Formula  Symmetry  System  measured  Functional  Cell volume per atom [Å³ per atom]
NbRu3  Pmm2  -  -  SevenNet-0 (machine-learned potential)  14.9
NiSnSeS2  C2/m  -  -  rVV10  23.9
Ca2AsH  P-3m1  -  -  SCAN+rVV10  25.1
Mo10AlSn  C2/m  -  -  PBEsol  15.6
defect chalcopyrite CdIn2Te4  -  -  volume 34.10 Å³/atom (diffraction)  vdW-DF3-opt2  35.2
CoSn2  Fm-3m  -  CoSn2 (I4/mcm): volume 18.42 Å³/atom (diffraction)  LAK  20.2
Sr2SnO4  Cmce  at 2.5 GPa  -  r2SCAN+D3(BJ)  14.4
Pb5SnS5Se  P3m1  +2.4% biaxial strain in the (0001) plane  -  PET-MAD-S 1.6 (machine-learned potential)  27.4
Ga3AlP2Sb2  Cmm2  +1.5% uniaxial strain along [001]  -  B3LYP  25.6
Sr2MnZnO2Se2  Cm  -  -  HSE06  21.2
MgLuY  I4mm  -  -  HSE06  28.8
Sr2CaCu  P4mm  -  -  MS-B86bl  38.8
ZnHfN2  I-42d  -  -  r2SCAN  13.4
ordered AlP0.5As0.5  R-3m  +2.4% biaxial strain in the (0001) plane  -  r2SCAN-L  17.6
TiTeH2  Cm  -  -  PET-MAD-S 1.6 (machine-learned potential)  12.3
Na3As-type Na3Sb  -  at 8 GPa  Na3Sb (P63/mmc) at ambient pressure: volume 29.48 Å³/atom (diffraction)  r2SCAN  23.1